{"compound": "orthorhombic Cu₂PdO₃", "space_group": "Ama2, No. 40", "method": "r2SCAN", "cell volume per atom [Å3/atom]": 11.3}
{"compound": "CaFe2O4", "space_group": "Fd-3m", "method": "r²SCAN+U+rVV10", "current spin polarization P (maximized over direction) [%]": 0.0, "maximum altermagnetic spin splitting [eV]": 0.00, "mean altermagnetic spin-splitting energy ⟨ΔE⟩ [eV]": 0.000, "E(lowest non-altermagnetic order) − E(lowest altermagnetic order) [meV per magnetic atom]": -6.3}
{"compound": "tetragonal Cs₂NiPdF₆", "space_group": "P4/mmm, No. 123", "method": "r²SCAN+U", "mass density [g/cm³]": 5.76, "formation energy with respect to competing phases [meV atom⁻¹]": 32}
{"compound": "rhombohedral SrCuIO₆", "space_group": "R3, No. 146", "method": "r²SCAN+rVV10", "heat of formation [eV atom⁻¹]": -1.20}
{"compound": "monoclinic S₃Cl", "space_group": "C2, No. 5", "method": "r²SCAN+D4", "net magnetization [μB per atom]": 0.00}
{"compound": "cubic europium(II) titanate", "experiment": "EuTiO3 (perovskite, slightly tetragonal at low temperature, I4/mcm): saturation moment per atom = 1.346 μB (powder, SQUID magnetometry)", "method": "PBE", "highest magnetic moment on any atom [μB]": 6.63, "saturation magnetization [T]": 0.00, "Fermi-level spin polarization magnitude [%]": 0.0, "magnetic energy difference ΔE = E_other − E_FM (lowest-energy other order) [meV per magnetic atom]": -5}
{"compound": "CeOCl", "space_group": "P4/nmm", "experiment": "density = 5.5 g/cm³ (tetragonal)", "method": "r²SCAN+rVV10", "mass density [g/cm³]": 5.66, "formation energy with respect to competing phases [meV atom⁻¹]": -186, "cohesive energy [eV atom⁻¹]": 6.31}
{"compound": "alpha-P3N5", "space_group": "C2/c", "method": "HSE06", "computed minimum direct band gap [eV]": 5.33}
{"compound": "rhombohedral HeCuF₃", "space_group": "R3̄c, No. 167", "method": "r2SCAN", "net magnetization [μB per atom]": 0.00}
{"compound": "Ba2PtH4", "space_group": "I4/mmm", "method": "HSE06", "computed minimum direct band gap [eV]": 2.57}
{"compound": "tetragonal Cu₃SbSe₄", "space_group": "I4̄2m, No. 121", "method": "HSE06 with spin-orbit coupling", "spin–orbit lowering of the HSE06 gap E_g [eV]": 0.00}
{"compound": "K2Pb2TeSe2", "space_group": "C2/c", "method": "PBEsol", "net magnetization [μB per atom]": 0.00}